Benchmark for CsVMo2O8 (P-3m1)

### Volume
| source | value | notes |
|---|---|---|
| SevenNet-l3i5 (machine-learned potential) | 20.45 Å³/atom | calculated |
| PBE+U | 18.97 Å³/atom | calculated |
| GGA-PBE | 19.87 Å³/atom | calculated |
| PW91 | 19.64 Å³/atom | calculated |
| PBEsol+U | 18.53 Å³/atom | calculated |
| MACE-MPA-0 (machine-learned potential) | 20.52 Å³/atom | calculated |
| r2SCAN+U | 18.96 Å³/atom | calculated |
| r²SCAN | 18.79 Å³/atom | calculated |
| PET-OMat-S (machine-learned potential) | 20.11 Å³/atom | calculated |
| GGA-PBEsol | 18.41 Å³/atom | calculated |
| SCAN | 18.58 Å³/atom | calculated |
| measured | 18.45 Å³/atom | diffraction |

### Lattice constant a
| source | value | notes |
|---|---|---|
| r²SCAN | 5.703 Å | calculated |
| GGA-PBEsol | 5.665 Å | calculated |
| measured | 5.662 Å | diffraction |

### Lattice constant c
| source | value | notes |
|---|---|---|
| r²SCAN | 7.977 Å | calculated |
| GGA-PBEsol | 7.937 Å | calculated |
| measured | 7.976 Å | diffraction |